Computed values

mBJ run on NaYO2 (R-3m) finished: calculated Eg (direct) = 6.237 eV
DFT (PBE) run on PbFe2TiO6 (R3) finished: calculated Eg (direct) = 0.945 eV
optB88-vdW run on 2H-WSSe, +1% (0001) biaxial strain finished: calculated Eg (direct) = 1.487 eV [experimental value: WSSe (alloy, P63/mmc): optical gap = 1.77 eV (1 layer, micro-photoluminescence peak)]
GW (G₀W₀@PBE) run on tin dioxide (P6_3mc) finished: calculated Eg (direct) = 2.863 eV [experimental value: SnO2 (rutile, P42/mnm): band gap = 3.54 eV (298 K, direct)]
DFT (PBEsol) run on InGaAl2Se6 (R3), +2.25% shear strain between [0001] and [1-100] finished: calculated Eg (direct) = 0.364 eV
GLLB-SC run on MgGeN2 (P3m1), +0.5% biaxial strain in the (0001) plane finished: calculated Eg (direct) = 1.211 eV [experimental value: MgGeN2 (Pna21): band gap = 4.28 eV (film, optical transmittance)]
PBE0@PBE run on high quartz (silica), under biaxial strain of +2.4% in the (0001) plane, other dimensions fixed finished: calculated Eg (direct) = 8.146 eV [experimental value: unstrained SiO2 (P42/mnm): optical gap = 8.75 eV (single crystal, 290 K, optical absorption threshold)]
DFT (PBE) run on zinc-blende SiGe, under biaxial strain of +3.6% in the (110) plane, other dimensions fixed finished: calculated Eg (direct) = 0.383 eV
PBE+D3(BJ) run on MgZn3O4 (I-42m), +1.5% (100) biaxial strain finished: calculated Eg (direct) = 1.179 eV [experimental value: Mg0.25Zn0.75O (alloy, wurtzite, P63mc): band gap = 3.8 eV (film, 300 K, optical absorption)]
HSE06@PBE run on W2MoO9 (Cmmm), under biaxial strain of +2% in the (010) plane, other dimensions fixed finished: calculated Eg (direct) = 2.478 eV
GW (G₀W₀@PBE) run on rutile-type calcium bromide (P4_2/mnm) finished: calculated Eg (direct) = 6.788 eV
HSE06@PBE run on beta-Li2SO4 (P21/c) finished: calculated Eg (direct) = 7.946 eV
DFT (PBE) run on KYHf2O6 (P4/mmm) finished: calculated Eg (direct) = 3.410 eV
DFT (PBE) run on Zr3HfO8 (Amm2), +1.5% (001) biaxial strain finished: calculated Eg (direct) = 3.970 eV
PBE0 run on ScIn2GaO6 (R3) finished: calculated Eg (direct) = 4.540 eV
DFT (LDA) run on ε-iron monosilicide (remark: doubtful: the gap is so narrow that the bands may be crossed or inverted) finished: calculated Eg (direct) = 0.142 eV [experimental value: smallest direct gap = 0.07 eV (cubic FeSi (B20), single crystal, 7 K, spectroscopic ellipsometry)]